Simulation summary

Calculations on VCr<sub>7</sub> (space group #123) with r2SCAN meta-GGA yield an elastic tensor component C<sub>33</sub> of 520.8 GPa, an elastic tensor component C<sub>44</sub> of 100.1 GPa, a Poisson's ratio (Voigt–Reuss–Hill average) of 0.293, a v<sub>L</sub> (polycrystal) of 7.679 km s⁻¹, a shear sound speed (polycrystalline) of 4.153 km s⁻¹ and a θ<sub>D</sub>^el of 611.2 K.
Calculations on Mg2Ni3Si (space group R-3m) (-1% uniaxial strain along [0001]) with TM yield a D(E) averaged from about 0.2 eV below to about 0.2 eV above E<sub>F</sub> of 0.384 states/eV per atom, an E<sub>strain</sub> of 1.076 meV per atom and a uniaxial stress (+ tensile, − compressive) of -2.511 GPa.
With DFT (PBEsol), we obtain for CrMnAs<sub>2</sub> (space group #31) (remark: without LO-TO splitting) an ω<sub>max</sub>(Γ) of 324 cm-1.
With r2SCAN+SOC, we obtain for V<sub>5</sub>Te<sub>2</sub> (space group #139) (constrained to the V<sub>5</sub>Se<sub>2</sub> lattice) a D(E) averaged from about 0.2 eV below to about 0.2 eV above E<sub>F</sub> of 0.843 states/eV per atom.
Calculations on LaSeCl (space group #59) with r2SCAN+D3(BJ) yield a V/N of 29.3 Å^3/atom.
With PBEsol+DMFT, we obtain for TiHf<sub>2</sub>VO<sub>8</sub> (space group #21) (-1% isotropic strain within the (100) plane) a max. long-lived d moment (PM state) of 0.981 μ_B and a max. d-shell μ<sub>inst</sub> of 1.535 μ_B.
With PET-OMat-S (machine-learned potential), we obtain for In2Al2AsSb3 (space group Fmm2) a θ<sub>D</sub>^el of 238.0 K.
Calculations on Ta2W4C3N3 (space group P3m1) with PET-OMat-S (machine-learned potential) yield a lowest optical phonon frequency at Γ (imaginary shown as negative) of 59.50 cm-1.
With r2SCAN meta-GGA, we obtain for SiTe<sub>2</sub> (space group #205) a V/N of 26.1 Å^3/atom.
With HSE06 hybrid DFT, we obtain for PdAgZnIn (space group #216) a D(E) averaged from about 0.2 eV below to about 0.2 eV above E<sub>F</sub> of 0.241 states/eV per atom, a Fermi velocity averaged over the Fermi surface of 14.54 10⁵ m/s, a Hill-averaged shear modulus G<sub>H</sub> of 23.63 GPa, a VRH Young's modulus of 66.10 GPa, an elastic tensor component C<sub>11</sub> of 118.9 GPa and an elastic tensor component C<sub>12</sub> of 103.9 GPa.
Calculations on C<sub>4</sub>H<sub>7</sub>BrINS<sub>2</sub> (space group #9) (uniaxial [100] strain of -4.5%) with HLE16 yield a theoretical smallest direct gap of 2.699 eV.
With CAM-B3LYP, we obtain for SeOI<sub>2</sub> (space group #14) (pressure: 1 GPa) a theoretical smallest direct gap of 4.592 eV.
Calculations on Ge<sub>2</sub>Cu<sub>3</sub>ZnO<sub>6</sub> (space group #99) (constrained to the Ge<sub>2</sub>Sn<sub>3</sub>ZnO<sub>6</sub> lattice) with r2SCAN+rVV10 yield an avg. NN distance r<sub>NN</sub> of 1.941 Å and an average distance from the Cu site to its 4 nearest neighbors of 1.902 Å.
Calculations on CdFe<sub>3</sub>N<sub>4</sub> (space group #7) with DFT (PBEsol) yield a D(E) averaged from about 0.4 eV below to about 0.4 eV above E<sub>F</sub> of 0.660 states/eV per atom.
With HSE06 hybrid DFT, we obtain for La<sub>3</sub>YAu<sub>4</sub>Pb<sub>4</sub> (space group #12) (constrained to the La<sub>3</sub>YAu<sub>4</sub>Ge<sub>4</sub> lattice) a D(E) averaged from about 0.4 eV below to about 0.4 eV above E<sub>F</sub> of 0.379 states/eV per atom.
Calculations on Sn<sub>2</sub>NbSe<sub>5</sub>S (space group #8) with rev-vdW-DF2 yield a theoretical band gap of 0.00 eV.
With vdW-DF2, we obtain for Tl<sub>2</sub>MnFCl<sub>3</sub> (space group #71) (remark: not the ground state) a theoretical band gap of 1.27 eV.
With HSE06 hybrid DFT, we obtain for Mg6Zn3HgS2Te8 (space group Cm) (+2% biaxial strain in the (100) plane) a longest Mg–neighbour distance in the first coordination sphere of 2.803 Å and a strain perpendicular to the (100) plane of -1.106 %.
With r2SCAN meta-GGA, we obtain for Rb<sub>2</sub>CuPo<sub>2</sub> (space group #72) a theoretical band gap of 0.00 eV.
With HSE06 hybrid DFT, we obtain for MgPtGa (space group P-6m2) a theoretical band gap of 0.00 eV.
In experiments on Sb2SSe2 (alloy, Pnma), the band gap is 1.25 eV (nanostructure, optical absorption). With rev-vdW-DF2, we obtain for Sb2SSe2 (space group C2/m) (at 0.5 GPa) a theoretical smallest direct gap of 0.532 eV.
Calculations on Rh<sub>5</sub>Cu<sub>2</sub> (space group #71) (uniaxially strained by +2.4% along [001], zero transverse strain) with HSE12s yield a D(E) averaged from about 0.2 eV below to about 0.2 eV above E<sub>F</sub> of 0.722 states/eV per atom, an E<sub>strain</sub> of 7.837 meV per atom and a uniaxial stress (+ tensile, − compressive) of 7.672 GPa.
With r2SCAN-L, we obtain for Ti<sub>3</sub>ZrBi<sub>2</sub>P<sub>2</sub> (space group #156) (P3m1-ordered, unlike-pair fraction 27%) a theoretical band gap of 0.00 eV.
Calculations on TiCo (space group #221) (uniaxial [111] strain of -1.2%) with DFT (PBEsol) yield a D(E) averaged from about 0.2 eV below to about 0.2 eV above E<sub>F</sub> of 1.184 states/eV per atom, a Fermi velocity averaged over the Fermi surface of 3.217 10⁵ m/s, an electron spin polarization in an energy window around E<sub>F</sub> of 6.67 %, a maximum local spin moment of 0.683 μ_B, an E<sub>MCA</sub> (positive: easy axis, negative: easy plane) of 0.001 meV per atom and a volumetric magnetocrystalline anisotropy K<sub>mc</sub> (positive for easy axis, negative for easy plane) of 0.009 MJ/m³.